DFT results

trigonal InAl4BP6 (space group P3m1), on the lattice of InAl4BAs6 | DFT-HSE06 | computed min. direct gap: 0.871 eV
wolframite-type ScNbO4 (space group P2/c), +1% biaxial strain in the (001) plane | r²SCAN0 | computed min. direct gap: 6.264 eV [experimental value: ScNbO4 (P2/c): optical gap = 4.8 eV (from a fit with excitons, not a Tauc plot, at room temperature, by diffuse reflectance, on a powder)]
rhombohedral MgCd2WO6 (magnesium cadmium tungsten oxide) (space group R3), on the lattice of MgZn2WO6 | QSGW | computed min. direct gap: 5.237 eV
trigonal LiInTe2 (lithium indium telluride) (space group P-3m1) | revTPSS | computed min. direct gap: 0.969 eV [experimental value: LiInTe2 (chalcopyrite, I-42d): band gap = 1.46 eV]
Ca2Cd2AsS2Cl (space group Imm2) | DFT-HSE06 | computed min. direct gap: 1.322 eV
tetragonal SnSi2Ge3 (space group I-4m2), +1% uniaxial strain along [001] | LC-ωPBE | computed min. direct gap: 5.298 eV
trigonal GaAlBP3 (space group P3m1), at 4 GPa | DFT-HSE06 | computed min. direct gap: 2.081 eV
B20 RuSi | HISS | computed min. direct gap: 1.209 eV [experimental value: band gap = 0.26 eV (electrical transport)]
Cs2AgBiBr6 double perovskite, at 1 GPa | HSE06@PBE | computed min. direct gap: 3.247 eV [experimental value: Cs2AgBiBr6 (Fm-3m): smallest direct gap = 2.5 eV (film, optical absorption)]
triclinic CdGaAlSSe3 (space group P1) | HSE12 | computed min. direct gap: 3.288 eV | hole conductivity effective mass (directional harmonic mean): 0.494 mₑ | Voigt–Reuss–Hill shear modulus: 21.71 GPa | Young's modulus (Voigt–Reuss–Hill average): 54.75 GPa | Voigt-Reuss-Hill Poisson ratio ν_VRH: 0.261 | polycrystalline P-wave velocity: 3.873 km s⁻¹
monoclinic CaAuO2 (calcium gold oxide) (space group C2/m), on the lattice of SrAuO2 | DFT-r2SCAN | computed min. direct gap: 2.000 eV
tungstenite (WS2) (space group P63/mmc), +2% biaxial strain in the (0001) plane | vdW-DF3-opt1 | computed min. direct gap: 1.554 eV [experimental value: WS2 (P63/mmc): smallest direct gap = 1.97 eV (roughly, as the A exciton's energy, at an unstated temperature, by spectroscopic ellipsometry, on exfoliated multilayer flakes)]
beta-SrCN2, at 6 GPa | DFT-HSE06 | computed min. direct gap: 5.490 eV
monoclinic MgPb3Sn2S6 (magnesium lead tin sulfide) (space group C2/m), at 4 GPa | DFT-HSE06 | computed min. direct gap: 0.262 eV
monoclinic BaTiAs2O8 (space group C2/m) | DFT-HSE06 | computed min. direct gap: 4.375 eV
tetragonal In2GaF5 (indium gallium fluoride) (space group I4mm), +2% uniaxial strain along [110], other dimensions held | DFT-HSE06 | computed min. direct gap: 3.531 eV
orthorhombic Cs2PdSe2 (cesium palladium selenide) (space group Immm) | mBEEF | computed min. direct gap: 1.746 eV
orthorhombic HfS2 (hafnium sulfide) (space group Pca21) | DFT-r2SCAN | computed min. direct gap: 1.770 eV
orthorhombic AsInO3 (space group Pna21) | DFT-HSE06 | computed min. direct gap: 3.799 eV
rhombohedral Cd3Hg2SeTe4 (space group R3m), -2.4% biaxial strain in the (10-10) plane, other dimensions held | DFT-HSE06 | computed min. direct gap: 0.690 eV | total energy per atom referenced to zero strain: 12.32 meV/atom | average in-plane stress (σ_xx + σ_yy)/2 (tensile > 0): -2.536 GPa
Na2In2S3Te (space group C2) | DFT-PBEsol | computed min. direct gap: 1.725 eV
rhombohedral Ga2Sc3N5 (gallium scandium nitride) (space group R3m), on the lattice of Ga2Al3N5 | DFT-HSE06 | computed min. direct gap: 4.164 eV
cubic Ag3SO4F (space group P-43m) | PBEsol+D3(BJ) | computed min. direct gap: 1.669 eV
perovskite KZnF3 (space group Pm-3m), at 5 GPa | DFT-HSE06 | computed min. direct gap: 8.364 eV